compound	space group	system	theory	remark	average volume per atom [Å³/atom]	observed
Nb2ZnC	P63/mmc	-1% biaxial strain in the (10-10) plane	DFT-HSE06	-	14.3	-
PdAu4In intermetallic	#2	-	HSEsol	-	17.0	-
ScCu2 intermetallic	#191	-	DFT (LDA)	-	14.4	-
lead tin selenide (PbSn4Se5)	#166	-	PET-OMat-S (machine-learned potential)	-	28.2	-
Sc2S3 (scandium(III) sulfide)	#148	-	MACE-MPA-0 (machine-learned potential)	-	21.8	-
SrCaSc2As2O2	#6	-	DFT-r2SCAN	-	21.7	-
Ag4Au2TaNbSe3S5	#6	-	r²SCAN+SOC	-	27.8	-
tetragonal barium molybdate	-	-1.5% isotropic strain within the (001) plane	vdW-DF3-opt1	-	16.1	unstrained BaMoO4 (I41/a): volume 16.67 Å³/atom (298 K, diffraction)
3C-aluminum nitride	-	P = 1.5 GPa	DFT-r2SCAN	-	10.3	AlN (P63mc) at ambient pressure: volume 10.43 Å³/atom (diffraction)
Sr2BiSbO6	#148	P = 2 GPa	r²SCAN+SOC	-	14.6	-
Ru2NiAl3	P-3m1	+3% biaxial strain in the (0001) plane	SevenNet-0 (machine-learned potential)	-	13.6	-
Rb4HCl3	#65	P = 8 GPa	DFT (LDA)	doubtful: it relaxed to a cell whose proportions differ from the given one's by over 8%	24.5	-